DFT results

When elemental chlorine (P2_1/c) is calculated with HSE06+D3(BJ) (remark: doubtful: it relaxed to a cell whose proportions differ from the given one's by over 8%), the calculated lowest direct bandgap is 4.247 eV.
We ran HSE on Cd4SnSe5 (Imm2) and found that its calculated lowest direct bandgap is 1.883 eV.
We ran HSE12s on CuBO2 (C2/m) and found that its calculated lowest direct bandgap is 3.903 eV.
We ran r2SCAN+SOC on LuScAu2O6 (P2/m) (under biaxial strain of +4.5% in the (100) plane, other dimensions fixed) and found that its calculated lowest direct bandgap is 0.541 eV.
When monoclinic disilver carbonate (-0.75% (010) biaxial strain) is calculated with HSE, the calculated lowest direct bandgap is 2.781 eV, the total energy per atom referenced to zero strain is 0.282 meV atom⁻¹ and the mean in-plane normal stress in the tension-positive convention is -0.478 GPa.
We ran HSE on Mg2ZnN2 (I4/mmm) (at 12 GPa) and found that its calculated lowest direct bandgap is 1.207 eV.
When beryllium monoxide (P4_2/mnm) (under biaxial strain of +2.4% in the (001) plane, other dimensions fixed) is calculated with PBEsol+D3(BJ), the calculated lowest direct bandgap is 6.691 eV. Measurements on unstrained BeO (wurtzite, P63mc) find a band gap of 10.6 eV.
When cubic BaF2 (Fm-3m) (-3% biaxial strain in the (001) plane, other dimensions held) is calculated with LDA, the calculated lowest direct bandgap is 6.939 eV. In experiments on unstrained BaF2 (fluorite, Fm-3m), the smallest direct gap is 11.0 eV (single crystal, Γ15-Γ1 interband transition, above exciton peak, reflection spectra).